Crystal, Space group, System, Method, Remark, Result, measured
CoCu, "P6_3/mmc, hexagonal", "+1.5% biaxial strain in (0001), no Poisson relaxation", DFT (LDA), -, electronic density of states near the Fermi level (within about 0.2 eV) 0.986 states/eV per atom; average Fermi velocity 3.226 10⁵ m/s; spin polarization P close to the Fermi level -67.55 %; largest atomic spin magnetic moment 1.612 μB, -
AlTaSe4, "P-6m2, hexagonal", -, rev-vdW-DF2, -, electronic density of states near the Fermi level (within about 0.2 eV) 0.901 states/eV per atom, -
TaW, "Cmmm, orthorhombic", -, RPBE, -, electronic density of states near the Fermi level (within about 0.2 eV) 0.767 states/eV per atom; average Fermi velocity 6.244 10⁵ m/s, -
ZnAuGaO4, "R3m, rhombohedral", -, DFT-PBEsol, -, electronic density of states near the Fermi level (within about 0.2 eV) 0.263 states/eV per atom, -
hexagonal iron germanide, -, [0001]–[1-100] shear strain: +3.6%, RPBE, -, electronic density of states near the Fermi level (within about 0.2 eV) 0.720 states/eV per atom; spin polarization P close to the Fermi level -52.07 %; largest atomic spin magnetic moment 1.378 μB, "unstrained FeGe (hexagonal, P6/mmm): ordered moment 1.67 μB (for Fe, 4.2 K)"
HfTiN2, "P-6m2, hexagonal", -, DFT (LDA), -, electronic density of states near the Fermi level (within about 0.2 eV) 0.259 states/eV per atom, -
NiRu, "R-3m, rhombohedral", -, DFT-PBEsol, -, electronic density of states near the Fermi level (within about 0.2 eV) 1.309 states/eV per atom; average Fermi velocity 3.715 10⁵ m/s, -
BaCaCd4Sb4, "P2/m, monoclinic", -, DFT-PBEsol, -, electronic density of states near the Fermi level (within about 0.2 eV) 0.033 states/eV per atom, -
La3Tl, "Pm-3m, cubic", -, DFT-PBEsol, -, electronic density of states near the Fermi level (within about 0.2 eV) 1.491 states/eV per atom; average Fermi velocity 2.781 10⁵ m/s, -
GdGa, "Cmcm, orthorhombic", -0.5% isotropic strain within the (001) plane, DFT-PBEsol, -, electronic density of states near the Fermi level (within about 0.2 eV) 0.839 states/eV per atom; average Fermi velocity 2.916 10⁵ m/s; spin polarization P close to the Fermi level -2.71 %; largest atomic spin magnetic moment 6.927 μB; E_strained − E_unstrained 0.522 meV per atom; average of the two in-plane principal stresses (tension taken as positive) -0.608 GPa, "unstrained GdGa (Cmcm): ordered moment 6.7 μB (for Gd, 3.6 K, neutron powder diffraction)"
CoFe, Cmmm, -3% biaxial strain in the (001) plane, DFT-r2SCAN, -, electronic density of states near the Fermi level (within about 0.2 eV) 0.460 states/eV per atom; average Fermi velocity 5.978 10⁵ m/s; spin polarization P close to the Fermi level -45.81 %; largest atomic spin magnetic moment 2.890 μB, "unstrained CoFe (ordered CsCl type, Pm-3m): ordered moment 3.05 μB (for Fe, approximate)"
Fe2RhCo, P4/mmm, +2.25% shear strain between [100] and [001], PW91, -, electronic density of states near the Fermi level (within about 0.2 eV) 0.890 states/eV per atom; average Fermi velocity 2.753 10⁵ m/s; spin polarization P close to the Fermi level -65.21 %; largest atomic spin magnetic moment 2.875 μB, -
Ti4CN3, "C2/m, monoclinic", "+2.25% biaxial strain in (001), no Poisson relaxation", DFT-r2SCAN, -, electronic density of states near the Fermi level (within about 0.2 eV) 0.383 states/eV per atom; E_strained − E_unstrained 19.76 meV per atom; average of the two in-plane principal stresses (tension taken as positive) 14.16 GPa, -
Si5C3Ge2, "I-4m2, tetragonal", +1.5% isotropic strain within the (001) plane, GFN1-xTB (tight binding), -, electronic density of states near the Fermi level (within about 0.2 eV) 0.061 states/eV per atom, -
Sn2GeSi7, "R3m, rhombohedral", "+3% biaxial strain in (0001), no Poisson relaxation", DFT-PBEsol, -, electronic density of states near the Fermi level (within about 0.2 eV) 0.066 states/eV per atom; E_strained − E_unstrained 20.86 meV per atom; average of the two in-plane principal stresses (tension taken as positive) 4.707 GPa, -
HfTiN, Pmn21, -, RPBE, -, electronic density of states near the Fermi level (within about 0.2 eV) 0.464 states/eV per atom, -
BaSrRu2O6, "Amm2, orthorhombic", "+2.4% biaxial strain in (001), no Poisson relaxation", revTPSS, -, electronic density of states near the Fermi level (within about 0.2 eV) 0.611 states/eV per atom, -
thallium metal, "P6_3/mmc, hexagonal", -, revPBE+D3(BJ), -, electronic density of states near the Fermi level (within about 0.2 eV) 0.437 states/eV per atom; average Fermi velocity 11.01 10⁵ m/s; Hill-averaged shear modulus G_H 7.46 GPa; Hill-averaged Young's modulus 20.74 GPa; C11 35.80 GPa; C12 28.14 GPa, "shear modulus 2.75 GPa (hcp), Young's modulus 7.94 GPa (293 K, annealed), C11 40.8 GPa (single crystal, 300 K), C12 36.6 GPa (hexagonal, single crystal, 298 K)"
Hg3Zn, "Pm-3m, cubic", -, DFT-r2SCAN, -, electronic density of states near the Fermi level (within about 0.2 eV) 0.316 states/eV per atom, -
Sc2YN3, "I4/mmm, tetragonal", -, WC, -, electronic density of states near the Fermi level (within about 0.2 eV) 0.028 states/eV per atom, -
PtNiSi2, "Pmn2_1, orthorhombic", -2.4% isotropic strain within the (001) plane, DFT (LDA), -, electronic density of states near the Fermi level (within about 0.2 eV) 0.312 states/eV per atom; average of the two in-plane principal stresses (tension taken as positive) -7.532 GPa, -
BiAs3Se2Te4, "Imm2, orthorhombic", lattice fixed to that of BiSb3Se2Te4, BLYP, -, electronic density of states near the Fermi level (within about 0.2 eV) 0.513 states/eV per atom, -
CdIn2SnSb4, "Cm, monoclinic", +0.75% isotropic strain within the (001) plane, DFT-r2SCAN, doubtful, electronic density of states near the Fermi level (within about 0.2 eV) 0.023 states/eV per atom, -
WC-type molybdenum mononitride, -, -, DFT-PBEsol, -, electronic density of states near the Fermi level (within about 0.2 eV) 0.527 states/eV per atom; average Fermi velocity 6.448 10⁵ m/s, -